Computed values

Crystal & Symmetry & Case & Functional & Remark & Result & lab value \\
\hline
ScBN2 & P3m1 & (11-20)-oriented surface, d_slab = 4.6 Å & PBEsol & - & surface energy -0.08 J/m² & - \\
VSn2O6 & C2/m & - & MACE-MPA-0 (machine-learned potential) & - & volume 12.3 Å³ per atom & - \\
NbRuIr2 & P4/mmm & - & HSE06 & - & density of states within about 0.4 eV of the Fermi level 0.489 states/eV per atom & - \\
Sr2IrRh4Sb3 & P-4m2 & - & r2SCAN & - & lattice constant a 4.451 Å; lattice constant c 10.67 Å & - \\
Co3Zn & P4/mmm & - & SOGGA & - & volume 10.9 Å³ per atom & - \\
RhIn2 & P-62m & (10-10)-oriented surface, d_slab = 6.4 Å & HSE06 & - & work function 4.29 eV & - \\
CsZnI3 & C2/m & - & PBEsol & - & transverse speed of sound in a polycrystal 0.918 km/s; elastic Debye temperature 87.53 K & - \\
Sr2Bi2O4BrCl & Pm & - & r2SCAN & - & formation energy -2.21 eV per atom & - \\
Cu5AgSn2Sb2 & Pm & - & optB88-vdW & doubtful: it includes the strain energy of another functional's geometry & energy of mixing from Ag3SnSb and Cu3SnSb in the P21/m structure 9.619 meV/atom & - \\
y-Y2Si2O7 & - & - & optB86b-vdW & - & calculated widest gap near the Fermi level 5.361 eV; calculated gap between filled and empty levels 5.361 eV & - \\
MnFe2Co3 & Cmmm & - & HSE06 & - & calculated band gap 0.00 eV & - \\
CsCl2 & C2/m & (010) surface, 4.7 Å film & PBEsol & - & calculated band gap 2.58 eV & - \\
In8P5Sb3 & Pm & O_{i}^0 center, relative to the pure elements, supercell of 32 atoms & HSE06 & doubtful: it includes the strain energy of another functional's geometry & formation energy -1.70 eV & - \\
scheelite-type LuVO4 & - & La_{V} center, 12.5% La substitution & DD-RSH-CAM & doubtful: the cell's symmetry or starting geometry may have kept it from a lower structure & calculated widest gap near the Fermi level 2.659 eV; calculated gap between filled and empty levels 0.950 eV; largest spin moment on one atom 0.462 μB & LuVO4 (I41/amd): optical gap = 3.76 eV (at an unstated temperature, by optical absorption, on a single crystal) \\
Ni6Zn2C & Fm-3m & Al_{Zn} center, 1-in-8 replacement & r2SCAN & - & lattice constant a 7.226 Å; mean distance from the doped site to its 12 nearest neighbours 2.541 Å; change in volume per atom 0.030 % & - \\
Au13Cu3 & Amm2 & V_{Cu}^0 center (next to 10 Au and 2 Cu), supercell size: 32 atoms, chemical potential limit: Cu-rich & PBEsol & - & formation energy 0.65 eV & - \\
NbMoS3Se & Cm & - & r2SCAN+D3(BJ) & - & net magnetic moment 0.08 μB per atom & - \\
Ca2BeN2 & I4/mmm & (100) surface, 3.5 Å film & TASK & doubtful & calculated smallest direct gap 0.618 eV & - \\
LaNb2Al4 & I4/mmm & - & PBEsol & - & volume 18.9 Å³ per atom & - \\
chalcopyrite MgSiAs2 & I-42d & Co substituting for Si, 1 in 10 & N12 & - & net spin moment of the cell 1 μB; largest spin moment on one atom 0.641 μB & - \\
MgBe2P2 & P-3m1 & (11-20) surface, 9.1 Å film & HSE06 & - & mean distance to the nearest neighbour 2.238 Å; distance between the film's outermost nuclei 7.472 Å; shortest distance between two atoms 2.107 Å & - \\
TaP & I41md & Sc substituting for Ta, 1 in 18 & BLYP & doubtful: it includes the strain energy of another functional's geometry & substitution energy -0.37 eV & - \\
Ag8CuIn3 & P3m1 & Ag_{Cu}^0 center, 48-atom supercell & LDA & doubtful: the cells may differ in a second way, such as a distortion that only some of them made, so their differences needn't come from the stated change & density of states within about 0.4 eV of the Fermi level 0.275 states/eV per atom & - \\
Sr2RhPd3In4 & C222 & - & PBEsol & - & density of states within about 0.4 eV of the Fermi level 0.523 states/eV per atom & - \\